In the lab, Sr2CrO4 (Pna21) shows a volume of 14.80 Å³/atom (diffraction).
Q: What does DFT (r2SCAN) give for α-Sr2CrO4 in I4/mmm?
A: The volume is 12.8 Å3/atom.

Q: What does DFT (r2SCAN) give for Ca3Ni2In3 intermetallic in P-62m?
A: The volume is 23.7 Å3/atom.

Q: What does DFT (r2SCAN) give for the sodium yttrium iridium oxide NaYIrO4 in Pnma?
A: The volume is 12.2 Å3/atom.

Q: What does r2SCAN+rVV10 give for the rhodium tungsten selenide RhW7Se16 in Amm2?
A: The volume is 20.8 Å3/atom.

Q: What does r2SCAN+rVV10 give for the copper mercury gallium sulfide CuHg2GaS4 in I-4?
A: The volume is 21.7 Å3/atom.

Task: estimate the r2SCAN+rVV10 result for HgAu2SnSeS3 in Cm.
Answer: volume 24.7 Å3/atom

Measurements on SnWO4 (Pnna) find a volume of 13.65 Å³/atom (diffraction).
Q: What does r2SCAN+rVV10 give for orthorhombic tin tungstate?
A: The volume is 13.6 Å3/atom.

Task: estimate the DFT (r2SCAN) result for the cesium cadmium phosphide CsCdP in P4/nmm.
Answer: volume 30.0 Å3/atom

Task: estimate the DFT (r2SCAN) result for Li7TaO6 in P1.
Answer: volume 8.9 Å3/atom

Task: estimate the HSE06+D3 result for (NSF3)15(PSF3) in Cm.
Answer: volume 16.1 Å3/atom

Task: estimate the B3LYP result for In8RuSi7O28 in Cm.
Answer: volume 12.5 Å3/atom

Q: What does r2SCAN+rVV10 give for CuCdIn4 in I422?
A: The volume is 21.8 Å3/atom.

Task: estimate the r2SCAN+rVV10 result for orthorhombic Y2TiO5 in Pnma.
Answer: volume 13.3 Å3/atom

Task: estimate the DFT (r2SCAN) result for the indium aluminum oxide In2Al4O9 in P-3c1.
Answer: volume 9.8 Å3/atom

Q: What does r2SCAN+rVV10 give for CrSI in Pmmn?
A: The volume is 25.6 Å3/atom.

Q: What does DFT (r2SCAN) give for CaLaNi2 intermetallic in Amm2?
A: The volume is 22.3 Å3/atom.

Task: estimate the r2SCANh result for Mg8Ge7CAs12P4 in P1.
Answer: volume 22.9 Å3/atom

Task: estimate the DFT (r2SCAN) result for ZnZr4N3 in P63/mmc.
Answer: volume 14.1 Å3/atom

Q: What does DFT (r2SCAN) give for Cu6Ge in R-3?
A: The volume is 11.9 Å3/atom.

Task: estimate the DFT (r2SCAN) result for In3Ga5O12 in Cm.
Answer: volume 11.9 Å3/atom

Q: What does DFT (r2SCAN) give for magnesium orthotellurate in P21/c?
A: The volume is 10.3 Å3/atom.

Task: estimate the DFT (r2SCAN) result for thortveitite-type calcium pyroarsenate.
Answer: volume 14.4 Å3/atom

Q: What does r2SCAN+rVV10 give for YRuGa3 in Pm-3m?
A: The volume is 17.2 Å3/atom.

Task: estimate the r2SCAN+rVV10 result for Ba2PtGa intermetallic in Amm2.
Answer: volume 31.8 Å3/atom

Q: What does r2SCAN+rVV10 give for the bismuth phosphide BiP5 in P21/m?
A: The volume is 21.7 Å3/atom.

Q: What does DFT (r2SCAN) give for the hafnium copper silicide HfCu6Si2 in P4/mmm?
A: The volume is 12.9 Å3/atom.

Task: estimate the DFT (r2SCAN) result for the sodium lithium oxide NaLiO in P4/nmm.
Answer: volume 9.9 Å3/atom

Task: estimate the DFT (PBEsol) result for ErTaSi in P4/nmm.
Answer: volume 19.7 Å3/atom

Q: What does r2SCAN+rVV10 give for calcium magnesium nitride in P-3m1?
A: The volume is 13.0 Å3/atom.

Experimentally, PtTe2 (P-3m1) has a volume of 24.43 Å³/atom (diffraction).
Q: What does vdW-DF3-opt2 give for moncheite (platinum ditelluride)?
A: The volume is 25.0 Å3/atom.

When ZnAs (Pbca) is measured, the volume is 19.46 Å³/atom (100 K, diffraction).
Task: estimate the DFT (r2SCAN) result for CdSb-type zinc monoarsenide.
Answer: volume 19.4 Å3/atom

Task: estimate the DFT (r2SCAN) result for the lutetium cobalt aluminum silicide Lu2CoAl4Si2 in I4/mmm.
Answer: volume 17.1 Å3/atom